[MACE-MPA-0 (machine-learned potential)] AlTiSc₂N (P4/mmm): heat of formation = -1.05 eV/atom
[SCAN+rVV10] Sc2BAlN4 (P3m1): theoretical minimum direct energy gap = 3.030 eV
[revTPSS] SrPbFeNbO6 (F-43m) (remark: not the ground state): heat of formation = -2.07 eV/atom
[WC] VAg₂CdS₄ (I4̄): theoretical energy gap = 0.00 eV
[PBEsol] In2O3 (C2/m): highest Γ-point phonon frequency of the simulation cell = 626.9 cm-1
[optB88-vdW] CuKC₂ (P4₂/mmc) (remark: without LO-TO splitting): highest optical phonon frequency at Γ = 1970 cm-1; vs experiment: highest zone-centre phonon 1959 cm⁻¹ (powder, Raman)
[SevenNet-0 (machine-learned potential)] Cs2K2ZnSb2 (R-3m): B_0 = 7 GPa
[PET-OMAD-S (machine-learned potential)] ZnIrTiMg (F4̄3m) (remark: without LO-TO splitting): highest optical phonon frequency at Γ = 318 cm-1
[GW (G₀W₀@r2SCAN)] CuLi₄NBrCl (Imm2), +0.5% biaxial strain in the (010) plane: theoretical minimum direct energy gap = 2.176 eV
[DD-r2SCANH] Ga₂Li₂S₃Se (C2), +6.75% shear strain between [001] and [010]: theoretical energy gap = 4.63 eV
[r2SCAN+D3(BJ)] BiGaSO6 (P312): heat of formation = -1.36 eV/atom
[HSE06] Ca₅SrS₂Se₄ (C2/m) (remark: doubtful: it includes the strain energy of another functional's geometry): formation energy referenced to the Immm phases of Sr₃SSe₂ and Ca₃SSe₂ = 8.106 meV per atom
[vdW-DF2] hcp Fe (P63/mmc), +0.75% shear strain between [0001] and [1-100]: DOS within ~0.2 eV of E_F = 1.430 states/eV per atom, mean Fermi velocity ⟨v_F⟩ = 3.328 10⁵ m/s, strain energy E_s = 0.264 meV per atom, shearing stress (τ) = 1.029 GPa
[r2SCAN+D3(BJ)] HfTi3S3Se5 (Pm): cell volume per atom = 21.7 Å3/atom
[LDA] GaIn₅N₅As (P3m1): DOS within ~0.4 eV of E_F = 0.113 states/eV per atom
[PBEsol] GaRuZr (Imma): cell volume per atom = 16.1 Å3/atom
[evGW@r2SCAN] In2GaP3 (I-4m2), at 8 GPa: theoretical energy gap = 2.23 eV
[r2SCAN] ZnRhSr (P6̄m2): resistivity ρ at 300 K = 8.3 μΩ-cm
[HSE06] AuLaSrS₃ (Cmcm) (remark: without LO-TO splitting): highest optical phonon frequency at Γ = 286 cm-1
[optB88-vdW] Pt₃Sc₂Ca (P4/mmm): cell volume per atom = 19.1 Å3/atom
[HISS] 9R-barium ruthenate (R3̄m): theoretical energy gap = 0.00 eV
[PET-OMAD-S (machine-learned potential)] W2Nb (Cmcm): lowest zone-center optical phonon frequency (negative if imaginary) = 120.7 cm-1
[HSE06] ZrTiNb2N2 (Pm) (remark: doubtful: it includes the strain energy of another functional's geometry): heat of formation = -1.20 eV/atom
[PET-OMat-S (machine-learned potential)] RuTiSi₂ (Pmn2₁): cell volume per atom = 14.0 Å3/atom